First-principles data

Crystal	Space group	measured	Theory	Remark	Average volume per atom [Å³/atom]
GaAlNAs	P3m1	-	r2SCAN meta-GGA	-	16.5
SnZr3O4F6	Fm-3m	-	SevenNet-0 (machine-learned potential)	-	12.0
Hf2Zr2TaNbN6	Amm2	-	MACE-MPA-0 (machine-learned potential)	-	11.7
PtPdSi	I-4m2	-	DFT (PBE)	-	15.7
Se2S	C2	-	PBE+D3(BJ)	-	23.5
TiNbRu4Al2	R-3m	-	PET-MAD-S 1.6 (machine-learned potential)	-	14.2
SrCaCd4Sb4	P-3m1	-	PET-MAD-S 1.6 (machine-learned potential)	-	29.8
TaSn2S5Se	Cm	-	r²SCAN+rVV10	-	23.4
Ga5N2PSbAs	Cm	-	DFT (PBE)	-	18.6
NiAg	R-3m	-	DFT (PBEsol)	-	13.5
Ag3LiS2	Ibam	-	DFT (PBE)	-	22.3
Ta3NbP4	C2	-	PET-MAD-S 1.6+D3(BJ) (machine-learned potential)	-	15.5
ZnCdSn2O6	Cm	-	DFT (PBE)	-	13.7
YSc4Al3N8	Pm	-	DFT (PBE)	-	10.9
CuPt-ordered InGaAs2	R3m	-	PET-OMat-S+D3(BJ) (machine-learned potential)	-	25.8
HfTiN2	P4/nmm	-	DFT (PBE)	-	10.8
Ga6TeSe5	Cm	-	PBE+D3(BJ)	-	25.5
rock-salt YbS	Fm-3m	volume = 22.87 Å³/atom (diffraction)	MACE-MPA-0 (machine-learned potential)	-	22.6
In4GaP3As2	P1	-	PET-OMAD-S (machine-learned potential)	-	25.4
ZnCd4S4Se	Cm	-	DFT (PBEsol)	-	24.2
cubic CsSnCl3	Pm-3m	volume = 33.35 Å³/atom (diffraction)	r2SCAN meta-GGA	-	34.6
Cd2ZnTe3	C2	-	DFT (PBEsol)	-	31.9
Mn	Im-3m	Mn (I-43m): volume = 12.21 Å³/atom (298 K, diffraction)	DFT (PBEsol)	doubtful	10.4
SnGeSeS	Pm	-	r²SCAN+rVV10	-	24.1
Zn2InGaAl2O8	C2/m	-	DFT (PBEsol)	-	10.5
ZnGeO3	C2/m	-	DFT (PBE)	-	11.0
ZrAl	P4/mmm	-	PET-MAD-S 1.6 (machine-learned potential)	-	19.2
Mg2ZnCd3O6	Cm	-	DFT (PBEsol)	-	13.9
NbGe2	I4/mmm	-	DFT (PBEsol)	-	15.9
α-SnS	Pnma	volume = 24.19 Å³/atom (diffraction)	PET-OMat-S (machine-learned potential)	-	25.7
Sr4H4Br3Cl	I4mm	-	PET-OMat-S (machine-learned potential)	-	21.8
PtCu2	P-3m1	-	EAM (force field)	-	12.4